## Cu3P in Pm-3m
r2SCAN meta-GGA results
remark: without LO-TO splitting
highest zone-center phonon frequency: 440 cm-1

## Pb2GeTe2F2 in P-4m2
DFT (PBEsol) results
remark: without LO-TO splitting
highest zone-center phonon frequency: 226 cm-1

## HgAlSBr in P3m1
HSE06+D3 results
remark: without LO-TO splitting
highest zone-center phonon frequency: 517 cm-1

## TiVC2 in P-6m2
PET-OMAD-S (machine-learned potential) results
remark: without LO-TO splitting
highest zone-center phonon frequency: 708 cm-1

## CoNiCuAl2 in P3m1, under +3% shear between [0001] and [1-100]
HSE06 hybrid DFT results
remark: without LO-TO splitting
highest zone-center phonon frequency: 395 cm-1

## zircon-type ScVO4
DFT (PBEsol) results
remark: without LO-TO splitting
highest zone-center phonon frequency: 923 cm-1
measured: highest zone-centre phonon = 914.2 cm⁻¹ (powder, Raman)

## antiperovskite Mn3InN in Pm-3m
HSE06 hybrid DFT results
remark: without LO-TO splitting
highest zone-center phonon frequency: 423 cm-1

## cubic Na3SbSe4 in I-43m
DFT (PBEsol) results
remark: without LO-TO splitting
highest zone-center phonon frequency: 248 cm-1